DFT results

LaLiSTe [R-3m] / r²SCAN+SOC / theoretical energy band gap: 2.3 eV
AgCu2Sn2 [P-6m2] / HSE03 / theoretical energy band gap: 0.0 eV
S2Se [C2], +1.5% uniaxial deformation along [010] / DD-RSH-CAM / theoretical minimum direct energy gap: 3.057 eV
ZrIrSb [F-43m] / GGA-PBEsol / ΔHf: -1.0 eV per atom
AcAgOTe [P4/nmm] / GGA-PBEsol / lowest q = 0 optical phonon frequency ν_opt (minus sign if imaginary): 50.46 cm-1
S3Se3Sn2V [R3], -1.2% (0001) biaxial strain / HSE06+D3(BJ) / theoretical energy band gap: 0.0 eV
NbRu2Al [Fm-3m], +1.5% biaxial strain in the (001) plane / MS0 / volume: 15 Å³ per atom; vs measured: unstrained NbRu2Al (Fm-3m): volume = 14.43 Å³/atom (diffraction)
ZrTa2NbSi2 [Cm] / r²SCAN / N(E) within ~0.2 eV of EF: 0.582 states/eV per atom / direction-averaged ρλ: 13.65 10⁻¹⁶ Ω m²
Br4In3K [Cmmm] / r²SCAN / lowest q = 0 optical phonon frequency ν_opt (minus sign if imaginary): -32.78 cm-1 / direction-averaged optical dielectric constant: 4.682 / zero-frequency electronic refractive index (directional average): 2.164
MnCoNi4 [Pmm2] / GGA-PBEsol / N(E) within ~0.2 eV of EF: 1.493 states/eV per atom / spin polarization near the Fermi level: -12.22 % / shear modulus (VRH average): 104.2 GPa / isotropic Young's modulus in the Voigt–Reuss–Hill (VRH) scheme: 261.8 GPa / maximum local spin moment: 2.325 Bohr magnetons / Hill-averaged Poisson ratio: 0.256
Ag3GaLa [Cm] / rev-vdW-DF2 / N(E) within ~0.2 eV of EF: 0.445 states/eV per atom
F6K2MgZn [Fm-3m] / GGA-PBEsol / volume: 13 Å³ per atom